Benchmark for Bi2CuO4 (P4/ncc)

Static dielectric constant. Calculations give 22.4 with PBEsol+U. In the lab it is 30 (single crystal, along c, parallel-plate capacitance) and 18 (single crystal, in the basal plane, parallel-plate capacitance).